{"compound": "MnFePtNi5", "space_group": "No. 74", "method": "MACE-MPA-0 (machine-learned potential)", "volume per atom [Å³/atom]": 12.0}
{"compound": "WMo", "space_group": "Ama2", "system": "-0.8% biaxial strain in the (010) plane", "method": "r²SCAN", "volume per atom [Å³/atom]": 15.9}
{"compound": "CoNiCu2", "space_group": "No. 156", "system": "biaxially strained by -0.8% in the (0001) plane", "method": "GGA-PBEsol", "volume per atom [Å³/atom]": 10.8}
{"compound": "TaVO5", "space_group": "No. 107", "system": "external pressure of 4 GPa", "method": "r²SCAN", "volume per atom [Å³/atom]": 16.6, "experiment": "TaVO5 (Pnma) at ambient pressure: volume = 16.19 Å³/atom (diffraction)"}
{"compound": "YSc4In3N8", "space_group": "Pm", "system": "-2% biaxial strain in the (001) plane", "method": "GGA-PBEsol", "volume per atom [Å³/atom]": 11.8}
{"compound": "η-Cu2In", "space_group": "No. 194", "method": "GGA-PBE", "volume per atom [Å³/atom]": 15.5}
{"compound": "TaAl", "space_group": "No. 65", "method": "PET-OMat-S (machine-learned potential)", "remark": "doubtful: it relaxed to a cell whose proportions differ from the given one's by over 8%", "volume per atom [Å³/atom]": 16.8}
{"compound": "TiNbMo4", "space_group": "No. 10", "system": "external pressure of 1.5 GPa", "method": "r²SCAN", "volume per atom [Å³/atom]": 15.9}
{"compound": "RbYS2", "space_group": "No. 166", "method": "GGA-PBE", "volume per atom [Å³/atom]": 27.7, "experiment": "volume = 26.95 Å³/atom (302 K, diffraction)"}
{"compound": "rocksalt LaSb", "system": "biaxially strained by -2% in the (001) plane", "method": "GGA-PBEsol", "volume per atom [Å³/atom]": 32.3, "experiment": "unstrained LaSb (Fm-3m): volume = 33.93 Å³/atom (diffraction)"}
{"compound": "Ni4Cu5Sn3", "space_group": "P3m1", "method": "vdW-DF2", "volume per atom [Å³/atom]": 15.3}
{"compound": "InGaSSe", "space_group": "No. 156", "system": "biaxially strained by -2.4% in the (0001) plane", "method": "PBE+D3(BJ)", "volume per atom [Å³/atom]": 24.5}
{"compound": "rocksalt LaO", "space_group": "No. 225", "method": "AM05", "volume per atom [Å³/atom]": 16.5}
{"compound": "CuTe", "space_group": "P63/mmc", "system": "at 2.5 GPa", "method": "GGA-PBEsol", "volume per atom [Å³/atom]": 23.4, "experiment": "CuTe (Pmmn) at ambient pressure: volume = 22.45 Å³/atom (diffraction)"}
{"compound": "PtPdSi2", "space_group": "No. 26", "system": "-1% axial strain in the [001] direction", "method": "GGA-PBEsol", "volume per atom [Å³/atom]": 14.7}
{"compound": "Pt6STe5", "space_group": "No. 8", "method": "GGA-PBEsol", "volume per atom [Å³/atom]": 21.7}
{"compound": "alpha-MoSi2", "method": "GGA-PBEsol", "volume per atom [Å³/atom]": 13.3, "experiment": "volume = 13.42 Å³/atom (diffraction)"}
{"compound": "Ta2NbP3", "space_group": "No. 38", "method": "GGA-PBEsol", "volume per atom [Å³/atom]": 15.5}
{"compound": "SiGe", "space_group": "No. 194", "method": "GFN1-xTB (tight binding)", "volume per atom [Å³/atom]": 18.6}
{"compound": "NiIn2", "space_group": "No. 164", "method": "PET-OMat-S (machine-learned potential)", "volume per atom [Å³/atom]": 19.6}
{"compound": "Sb2S3", "space_group": "No. 166", "method": "DFT-LDA", "volume per atom [Å³/atom]": 22.7, "experiment": "Sb2S3 (Pnma): volume = 24.30 Å³/atom (diffraction)"}
{"compound": "ZnSe", "space_group": "No. 194", "method": "DFT-LDA", "volume per atom [Å³/atom]": 17.8, "experiment": "ZnSe (F-43m): volume = 22.55 Å³/atom (diffraction)"}
{"compound": "WV3Si2Ge2", "space_group": "Pm", "method": "r²SCAN", "volume per atom [Å³/atom]": 14.1}
{"compound": "CuAu-ordered GaAlAs2", "space_group": "P-4m2", "system": "-1.5% uniaxial strain along [100]", "method": "GFN1-xTB (tight binding)", "volume per atom [Å³/atom]": 22.7}